First-principles data

B31 nickel monosilicide, (111) surface plane, spin-unpolarized by r2SCAN meta-GGA → surface energy 1.81 J m⁻²
Ba₂InSbSe₅ in Cmc2₁ by r²SCAN+rVV10 → mean atomic volume 29.9 Å3/atom [experiment: volume = 29.56 Å³/atom (153 K, diffraction)]
ordered Mg₀.₅Zn₀.₅O in Pna2₁, (110) surface plane by r2SCAN meta-GGA → surface energy 1.32 J m⁻²
cadmium phosphorus triselenide in C2/m by r²SCAN+rVV10 → formation enthalpy -0.41 eV atom⁻¹
Pd₃Pb in Pm-3m by r2SCAN meta-GGA → shear modulus μ 50 GPa, Young modulus 134 GPa
GdScO2 in R-3m by mBJ → calculated Tran–Blaha modified Becke–Johnson (TB-mBJ) electronic band gap 0.71 eV
β-tellurium(IV) oxide by r²SCAN+rVV10 → mean atomic volume 15.2 Å3/atom [experiment: volume = 15.36 Å³/atom (diffraction)]
Ag2ZnSiSeS3 in Cm by HSE06 hybrid DFT → calculated direct band gap 2.18 eV, calculated Eg (with SOC) 2.05 eV